Simulation summary

CaCd2Sb2 in No. 164; HSE06 hybrid DFT; calculated smallest direct gap 0.79 eV; calculated band gap in the presence of spin-orbit coupling 0.49 eV; calculated density 5.82 g/cm^3; decomposition energy ΔE_d (compound minus competing phases) -61 meV/atom
Li2ZnSnS4 in Pmn21; HSE06 hybrid DFT; calculated smallest direct gap 3.02 eV; calculated band gap in the presence of spin-orbit coupling 3.02 eV; vs expt.: Li2ZnSnS4 (Pc): band gap = 2.87 eV (powder, diffuse reflectance)
YAlS3 in No. 40; HSE06 hybrid DFT; calculated smallest direct gap 3.28 eV; calculated band gap in the presence of spin-orbit coupling 3.28 eV
Ba2GeO4 in No. 33; HSE06 hybrid DFT; calculated smallest direct gap 5.99 eV
KZnSb in No. 194; HSE06 hybrid DFT; calculated smallest direct gap 1.33 eV
Rb3PSe4 in No. 217; rev-vdW-DF2; calculated smallest direct gap 1.70 eV
Rb2InGe4As7 in No. 8; HSE06 hybrid DFT; calculated smallest direct gap 0.09 eV
Sr2TmTaO6 in No. 14; HSE06 hybrid DFT (remark: 4f levels left out); calculated smallest direct gap 5.55 eV; calculated band gap in the presence of spin-orbit coupling 5.42 eV